| Compound | Symmetry | Case | Method | Remark | Result | experiment |
|---|---|---|---|---|---|---|
| rhombohedral bismuth ferrite | R3c | +0.5% (0001) biaxial strain | MACE-MPA-0 (machine-learned potential) | - | energy relative to the unstrained cell 0.585 meV/atom; mean in-plane stress, positive in tension 1.417 GPa | - |
| intermetallic SrMnPbBi | I4/mmm | - | PW91 | not the ground state | net moment 0.97 μB per atom | - |
| TiReS2Te2 | P-6m2 | on the lattice of TaReS2Te2 | r2SCAN+D3(BJ) | - | computed band gap 0.00 eV | - |
| Pt2NiGe2 | Amm2 | - | MACE-MPA-0 (machine-learned potential) | - | bulk modulus 154 GPa | - |
| GeSnSSe | R3m | - | optB88-vdW | - | mean electron mass 0.30 electron masses | - |
| hcp lithium | P6<sub>3</sub>/mmc | - | PBEsol | doubtful | lowest optical phonon at the zone centre (negative if imaginary) 125.7 cm⁻¹ | - |
| La<sub>2</sub>LuScO<sub>6</sub> (lanthanum lutetium scandium oxide) | P-6m2 | - | SevenNet-l3i5 (machine-learned potential) | - | energy of formation -3.51 eV per atom | - |
| alpha-titanium(III) oxide | - | - | MACE-MPA-0 (machine-learned potential) | - | volume 10.6 Å³ per atom | volume 10.44 Å³/atom (diffraction) |
| A15 V3Au | Pm-3n | - | PBE | without LO-TO splitting | top optical phonon 226 cm⁻¹ | - |
| Hf2RhGa | Pmmm | - | PBE | - | density of states within about 0.2 eV of the Fermi level 0.831 states/eV per atom; mean Fermi velocity 3.923 10⁵ m/s | - |
| Hf<sub>2</sub>Si<sub>3</sub>C<sub>5</sub> | P3m1 | +2% (11-20) biaxial strain | PBEsol | - | energy relative to the unstrained cell 12.15 meV/atom; mean in-plane stress, positive in tension 7.814 GPa | - |
| Mg<sub>2</sub>Sn<sub>2</sub>GeO<sub>8</sub> | C2/m | - | PBE | - | hole mass (harmonic mean over directions) 2.721 m_e | - |
| HZO (HfZrO<sub>4</sub>) | P2<sub>1</sub>/m | - | PBE | doubtful: it includes the strain energy of another functional's geometry | energy of formation -3.48 eV per atom | - |
| intermetallic Fe<sub>3</sub>Co<sub>4</sub>Ni<sub>5</sub> | P2/m | - | MEAM (force field) | - | volume 11.3 Å³ per atom | - |
| wurtzite zinc oxide | - | - | PBE | without LO-TO splitting | top optical phonon 509 cm⁻¹ | highest zone-centre phonon 551.7 cm⁻¹ (single crystal, 10 K, inelastic neutron scattering) |
| AlNbTe4 | I222 | - | optB88-vdW | - | volume 36.6 Å³ per atom | - |
| intermetallic Eu<sub>3</sub>Co<sub>3</sub>Ga | Cmcm | - | PBE+U | - | volume 21.9 Å³ per atom | - |
| aluminum monoselenide (AlSe) | - | atomically thin sheet, uniaxial strain of +0.75% parallel to the shortest primitive vector | PBEsol+D3(BJ) | - | hole mass (harmonic mean over directions) 0.818 m_e; energy relative to the unstrained cell 0.306 meV/atom; uniaxial stress, positive in tension 0.330 N/m | - |
| MnFeCo | I4mm | -2% uniaxial strain along [100] | PBEsol | - | density 8.547 g/cm³; mean distance to the nearest neighbour 2.413 Å; shortest distance from Co to its first shell of neighbours 2.406 Å; longest distance from Co to its first shell of neighbours 2.428 Å; mean transverse strain 0.721 % | - |
| L12 Fe<sub>3</sub>Ge | - | - | MACE-MPA-0 (machine-learned potential) | - | volume 12.2 Å³ per atom | Fe3Ge (P63/mmc): volume 12.21 Å³/atom (diffraction) |
| thortveitite-type magnesium pyroarsenate | - | +3% (010) biaxial strain | PBE0@PBE | - | computed band gap 5.60 eV | - |
| In6GaAlN8 | P3m1 | -3% uniaxial strain along [0001] | PET-OMat-S (machine-learned potential) | - | energy relative to the unstrained cell 8.321 meV/atom; uniaxial stress, positive in tension -5.845 GPa | - |
| Mg<sub>2</sub>CdHg<sub>3</sub>O<sub>6</sub> (magnesium cadmium mercury oxide) | R3 | +2% (0001) biaxial strain | r2SCAN+rVV10 | - | volume 15.3 Å³ per atom | - |
| InAlAsSb | R3m | on the lattice of GaAlAsSb | PBEsol | - | mean distance to the nearest neighbour 2.518 Å; mean distance from the In site to its 4 nearest neighbours 2.635 Å | - |
| LiAgSe (lithium silver selenide) | P4/nmm | -1% (001) biaxial strain | PBE | - | energy relative to the unstrained cell 0.932 meV/atom; mean in-plane stress, positive in tension -0.815 GPa | - |
| Ge<sub>3</sub>SiO<sub>8</sub> | R-3 | +1.2% (0001) biaxial strain | rigid-ion Morse (force field) | - | volume 8.8 Å³ per atom | - |
| HfCrN<sub>2</sub> (hafnium chromium nitride) | P4/mmm | - | PBE | - | density 10.06 g/cm³; mean distance to the nearest neighbour 2.188 Å; lattice constant a 3.122 Å; lattice constant c 4.377 Å; mean distance from the Cr site to its 6 nearest neighbours 2.201 Å | - |
| MgZnSSe | P3m1 | - | LDA | - | computed band gap 1.64 eV | - |
| ZrPtSi (zirconium platinum silicide) | P4<sub>2</sub>22 | uniaxial [100] strain of +0.5% | PBEsol | - | computed band gap 0.00 eV | - |
| PtIr<sub>3</sub>Si<sub>4</sub> (platinum iridium silicide) | P4mm | - | PBE | - | volume 14.3 Å³ per atom | - |
| NbW<sub>3</sub>SSe<sub>7</sub> | P3m1 | uniaxial [1-100] strain of -1% | PBE | - | computed band gap 0.00 eV | - |
| Au2Ag3Pd3In2 | Pm | Pm order with 29% unlike pairs | PBEsol | - | energy of formation -0.08 eV per atom | - |